Computed values

1. KLa4BiSe8 [I-4]: DFT-r2SCAN volume per atom 27.5 Å3/atom
2. cesium strontium chloride [P213]: DFT-r2SCAN bulk modulus B 21 GPa
3. beta-nickel pyrophosphate: DFT-r2SCAN formation energy -1.98 eV atom⁻¹
4. Mg5Co2O8 [Immm]: r2SCAN+U maximum magnetic moment on an individual atom 2.61 μ_B, magnetic polarization J 0.00 T, magnetic energy difference ΔE = E_other − E_FM (lowest-energy other order) -5 meV per magnetic atom
5. CaCdSn [P-62m]: DFT-PBE magnetic moment 0.00 μ_B/atom
6. Cs2GeBr2Cl2 [I4/mmm]: DFT-r2SCAN formation energy -1.57 eV atom⁻¹
7. KYTe2 [R-3m]: DFT-HSE06 calculated VBM–CBM gap 2.03 eV
8. Sr2OI2 [Ibam]: r2SCAN+rVV10 calculated VBM–CBM gap 3.61 eV
9. Ca2ThS3 [P63/mmc]: r2SCAN+rVV10 magnetic moment 0.00 μ_B/atom
10. InGeSe3 [P-31m]: vdW-DF3-opt2 magnetic moment 0.00 μ_B/atom
11. BeAlB [F-43m]: r2SCAN+rVV10 volume per atom 10.1 Å3/atom
12. gallium vanadate [I-4]: DFT-r2SCAN calculated VBM–CBM gap 3.78 eV
13. NaLaO2 [R-3m]: DFT-r2SCAN calculated VBM–CBM gap 4.66 eV
14. FeCr2Se4 [C2/m]: DFT-r2SCAN volume per atom 19.4 Å3/atom
15. CsYCdSe3 [Cmcm]: DFT-HSE06 calculated VBM–CBM gap 3.14 eV; vs experiment: optical gap 2.54 eV (for light along the 11.1 Å axis, at an unstated temperature, by optical absorption, on a single crystal)
16. Pd5Pt2Pb [P4/mmm]: DFT-PBE magnetic moment 0.00 μ_B/atom